* SnRuBa₂O₆ in No. 123: SevenNet-0 (machine-learned potential) (remark: not the ground state) formation energy -2.0 eV atom⁻¹
* SnSi₇ in No. 156: WC formation energy 0.1 eV atom⁻¹
* SbAl₃N₄ in No. 215: MACE-MPA-0 (machine-learned potential) formation energy -0.7 eV atom⁻¹
* CuLaSbO in No. 129: PBE formation energy -1.7 eV atom⁻¹
* ZnCdO₂ in No. 115: LDA formation energy -1.4 eV atom⁻¹
* ZrTa2TiSi4 in Pmm2: PBE formation energy -0.4 eV atom⁻¹
* Nb₂TaK₃O₉ in No. 99: PBE formation energy -2.6 eV atom⁻¹
* In₃TlP₄ in No. 156: SevenNet-0 (machine-learned potential) formation energy -0.1 eV atom⁻¹
* In₂Sb₂STe₅, sheet: PBEsol+D3(BJ) formation energy -0.1 eV atom⁻¹
* Pb₄Ge₃Sn in No. 160: PBE formation energy 0.2 eV atom⁻¹
* GeSn₄C in No. 8: PBEsol formation energy 0.4 eV atom⁻¹
* Si₃GeO₈ in No. 123: PBE formation energy -1.4 eV atom⁻¹
* SnPb₃SeTe₃ in No. 123: PET-OMAD-S (machine-learned potential) formation energy -0.4 eV atom⁻¹
* PbSi₃Ge₄ in No. 8: PBE+rVV10L (remark: doubtful: it includes the strain energy of another functional's geometry) formation energy 0.2 eV atom⁻¹
* SiGeO4 in P21: PBEsol formation energy -2.2 eV atom⁻¹
* AuZn2InSe4 in I-42m: PBE formation energy -0.5 eV atom⁻¹
* CSi3O8 in P3m1: PBE (remark: doubtful: it includes the strain energy of another functional's geometry) formation energy -2.1 eV atom⁻¹
* GaAl2 in P-3m1: PET-MAD-S 1.6 (machine-learned potential) formation energy 0.1 eV atom⁻¹
* HfTaNb2N4 in P3m1, P3m1 order with 10% unlike pairs: r²SCAN formation energy -1.4 eV atom⁻¹
* SnHgSeTe in No. 187: rev-vdW-DF2 formation energy 0.0 eV atom⁻¹
* AlTaC2 in P3m1: PBEsol formation energy 0.1 eV atom⁻¹
* PtTiSe₄ in No. 10: PBE+D3(BJ) formation energy -0.7 eV atom⁻¹
* VZrSi₂ in No. 47: PET-OMat-S (machine-learned potential) formation energy -0.3 eV atom⁻¹
* InGaAsBi in No. 25: PBE formation energy -0.1 eV atom⁻¹
* Al₈P₇As in No. 8: r²SCAN formation energy -0.7 eV atom⁻¹
* PtAs2 in Pa-3: PBE+D3(BJ) formation energy -0.5 eV atom⁻¹; vs expt.: formation enthalpy = -175.7 kJ/mol (powder, 298 K, torsion effusion decomposition pressures)
* Pt₄S₃Se₃Te₂ in No. 6: LDA (remark: doubtful: it includes the strain energy of another functional's geometry) formation energy -0.4 eV atom⁻¹
* GaInCo₄ in No. 187: MACE-MPA-0 (machine-learned potential) formation energy 0.1 eV atom⁻¹
* CdNb in No. 51: TPSS (remark: doubtful: it includes the strain energy of another functional's geometry) formation energy 0.2 eV atom⁻¹
* Na₅Ag₃O₄ in No. 139: MACE-MPA-0 (machine-learned potential) formation energy -0.9 eV atom⁻¹
* CsLuAg8Sb4 in C2/m: PET-OMAD-S (machine-learned potential) formation energy -0.1 eV atom⁻¹
* Cd₃Hg₃STe₅ in No. 47: r²SCAN (remark: doubtful: it includes the strain energy of another functional's geometry) formation energy -0.2 eV atom⁻¹